We ran r²SCAN on tetragonal ZnIn2SnSb4 (I-42m, #121) and found that its density is 5.60 g/cm^3, its energy above the convex hull of competing phases is 6 meV per atom, its E_coh per atom is 2.64 eV atom⁻¹ and its electronic density of states at the Fermi level N(EF) is 0.00 per eV per atom.
When monoclinic NaCaBe2(BO3)2F (Cc, #9) is calculated with r²SCAN, the ΔHf is -2.94 eV atom⁻¹.
We ran Boltzmann equation in the hybrid HSE06 on chalcopyrite CuGaTe2 (temperature: 300) and found that its mean phonon thermal conductivity at 300 K from Boltzmann transport with the HSE06 hybrid functional is 9.93 W m⁻¹ K⁻¹, its HSE06 Boltzmann-transport lattice thermal conductivity κl along the poorest-conducting direction at 300 K is 9.78 W m⁻¹ K⁻¹, its max/min LTC anisotropy at 300 K (DFT-HSE06 + BTE) is 1.05, its HSE06-BTE average phonon linewidth normalized by frequency at 300 K is 1.06 % and its fractional contribution of the wave-like channel to κph at T = 300 K (BTE, HSE06 force constants) is 1.30 %. When CuGaTe2 (I-42d) is measured, the thermal conductivity is 6.7 W/(m K) (300 K, less the electrons' part, lattice part).
When Zr2Ge (I4/mcm) is calculated with phonons alone in r2SCAN, at 300 K, the electron MFP at 300 K from r²SCAN is 8.9 nm.
When trigonal ordered Mg0.2Zn0.8O (P3m1, #156) is calculated with r²SCAN, the ε_elec from r2SCAN is 3.96.
When tetragonal Sr2SnO4 (P42/ncm, #138) is calculated with r²SCAN, the r2SCAN phonon thermal conductivity in the a direction at 300 K from Boltzmann transport theory is 2.72 W m⁻¹ K⁻¹, the lattice thermal conductivity along the b axis at 300 K (BTE, r2SCAN) is 2.72 W m⁻¹ K⁻¹, the c-axis lattice thermal conductivity at 300 K from the Boltzmann transport equation with r2SCAN is 1.63 W m⁻¹ K⁻¹, the phonon mean free path at 50% cumulative lattice thermal conductivity at 300 K (BTE, r2SCAN) is 4.7 nm, the r2SCAN-BTE orientationally averaged lattice thermal conductivity at 300 K in the isotopically pure limit is 2.37 W m⁻¹ K⁻¹ and the proportion of heat-carrying phonon scattering due to four-phonon interactions in an r2SCAN BTE calculation at 300 K is 13.6 %.
We ran r²SCAN on the (010) facet of orthorhombic MnFeGa (Pnma, #62) and found that its surface energy per unit area is 1.86 J/m².
We ran HSE on trigonal ordered CdSe0.5S0.5 (P3m1, #156) and found that its calculated minimum direct energy gap is 1.73 eV.